We ran DFT-r2SCAN on InGa3P3As [R3m] and found that its V/N is 22 Å³ per atom.
When HfRu2Ga [No. 123] is calculated with rSCAN, the V/N is 15 Å³ per atom.
Measurements on unstrained ZrGeO4 (I41/a) find a volume of 10.41 Å³/atom (diffraction). We ran DFT (LDA) on scheelite zirconium germanate (under biaxial strain of -1.6% in the (100) plane) and found that its V/N is 10 Å³ per atom.
We ran DFT-HSE06 on Co2AlSi2 [P-3m1] (-0.75% biaxial strain in the (10-10) plane) and found that its V/N is 12 Å³ per atom.
When BaSrPtGa [No. 160] is calculated with SCAN, the V/N is 36 Å³ per atom.
We ran DFT-PBEsol on NbMo2Si6 [No. 21] and found that its V/N is 14 Å³ per atom.
When HfTi2AlB [No. 123] is calculated with DFT (LDA), the V/N is 16 Å³ per atom.
Measurements on AgGaTe2 (I-42d) find a volume of 29.51 Å³/atom (diffraction). When chalcopyrite silver gallium telluride is calculated with HISS, the V/N is 30 Å³ per atom.
When NbWSSe3 [No. 156] (pressurized to 8 GPa) is calculated with optPBE-vdW, the V/N is 19 Å³ per atom.
When Y2BiO2 [No. 139] (ε_[100] = +4.5%, uniaxial) is calculated with mBEEF, the V/N is 21 Å³ per atom.
We ran AM05 on Ag2Pd3Zn [No. 123] and found that its V/N is 15 Å³ per atom.
When lead scandium niobate [No. 123] is calculated with DFT-r2SCAN, the V/N is 13 Å³ per atom.
When AlInN2 [Pmn21] is calculated with PET-OMAD-S (machine-learned potential), the V/N is 13 Å³ per atom.
We ran DFT-PBEsol on Li2Mg2TlGaO6 [No. 5] (under biaxial strain of +1.5% in the (001) plane) and found that its V/N is 10 Å³ per atom.
When unstrained Sn2S3 (Pnma) is measured, the volume is 23.34 Å³/atom (diffraction). We ran r²SCAN+rVV10 on ottemannite tin sesquisulfide (under biaxial strain of -1% in the (001) plane) and found that its V/N is 24 Å³ per atom.
As measured, PbTiO3 (P4mm) has a volume of 12.63 Å³/atom (diffraction). When lead titanate [No. 161] is calculated with DFT (LDA), the V/N is 12 Å³ per atom.
When LaTaO4 (Cmc21) is measured, the volume is 13.63 Å³/atom (diffraction). When LaTaO4 [I41/a] is calculated with r²SCAN+D3(BJ)-ATM, the V/N is 14 Å³ per atom.
When VNb3C2N2 [P3m1] is calculated with DFT-PBEsol, the V/N is 10 Å³ per atom.
When LiBSe2 [No. 122] is calculated with DFT-PBEsol, the V/N is 17 Å³ per atom.
We ran HSEsol+SOC on HfZrCO [No. 160] and found that its V/N is 12 Å³ per atom.
We ran DFT-PBEsol on La2Zn3NiAl2 [No. 156] and found that its V/N is 20 Å³ per atom.
When Pd6CuNiZn4 [No. 139] is calculated with DFT-HSE06 (remark: doubtful: a missing or small moment may come from starting with too little spin, or none), the V/N is 14 Å³ per atom.
When Ti3Ir2AuGa2Al [No. 38] is calculated with DFT-HSE06, the V/N is 15 Å³ per atom.
We ran rigid-ion Morse (force field) on Zn6TiO8 [No. 225] (ε_[111] = +0.75%, uniaxial) and found that its V/N is 10 Å³ per atom.
When In2Ga2AlAs5 [R3m] is calculated with DFT (LDA), the V/N is 24 Å³ per atom.
We ran DFT-PBEsol on Ga2AlSbTe3 [No. 8] and found that its V/N is 30 Å³ per atom.
We ran MACE-MPA-0 (machine-learned potential) on MgHg3ZnTe5 [No. 160] (ε_[11-20] = +1.2%, uniaxial) and found that its V/N is 35 Å³ per atom.
In experiments on unstrained MgMoN2 (P63/mmc), the volume is 9.68 Å³/atom (298 K, diffraction). When rocksaline MgMoN2 (ε_[11-20] = +0.8%, uniaxial) is calculated with DFT-r2SCAN, the V/N is 10 Å³ per atom.
We ran r²SCAN+D3(BJ)-ATM on Cu7Al [No. 225] and found that its V/N is 12 Å³ per atom.
When unstrained B (R-3m) is measured, the volume is 7.32 Å³/atom (diffraction). When α-boron [No. 166] (ε_[11-20] = -0.75%, uniaxial) is calculated with DFT-r2SCAN, the V/N is 7 Å³ per atom.
When SnIn2GeN4 [I-42m] is calculated with AM05, the V/N is 15 Å³ per atom.
We ran DFT-r2SCAN on Ge2Si [No. 164] (under biaxial strain of +1.5% in the (0001) plane) and found that its V/N is 22 Å³ per atom.